{"compound": "2H-SiC", "system": "-2% [1-100] uniaxial strain", "method": "HSE06@PBE", "theoretical band gap [eV]": 3.0, "expt.": "unstrained SiC (2H, P63mc): band gap = 3.3 eV (298 K, indirect, approximate)"}
{"compound": "In₂Ga₆Se₅S₃", "space_group": "No. 156", "system": "+1.6% [11-20] uniaxial strain", "method": "SevenNet-0+D3(BJ) (machine-learned potential)", "volume [Å³/atom]": 25}
{"compound": "TiO₂-II", "method": "rigid-ion Morse (force field)", "bulk modulus [GPa]": 221, "expt.": "bulk modulus = 258 GPa (powder)"}
{"compound": "c-BP", "method": "HSE06 hybrid DFT", "theoretical smallest direct gap [eV]": 4.393, "expt.": "BP (F-43m): smallest direct gap = 4.25 eV (film, photo- and electroreflectance)"}
{"compound": "GeBi₂Te₄", "system": "sheet, +2% uniaxial strain along the shortest lattice vector, other dimensions fixed", "method": "PBE0@PBE", "theoretical smallest direct gap [eV]": 1.415}
{"compound": "ordered Mg₀.₄Cd₀.₆Te", "space_group": "No. 160", "system": "-2% [0001] uniaxial strain", "method": "DFT (PBEsol)", "electron effective mass [m_e]": 0.10}
{"compound": "TiCoGe", "space_group": "No. 189", "system": "(0001) in-plane biaxial strain of +1.6%, no out-of-plane cell relaxation", "method": "DFT (PBEsol)", "remark": "doubtful", "energy relative to the unstrained cell [meV/atom]": 7.739}
{"compound": "orthorhombic tridymite (SiO₂)", "space_group": "No. 20", "system": "under biaxial strain of +1% in the (001) plane", "method": "DFT (PBEsol)", "theoretical smallest direct gap [eV]": 5.417, "expt.": "unstrained SiO2 (P42/mnm): optical gap = 8.75 eV (single crystal, 290 K, optical absorption threshold)"}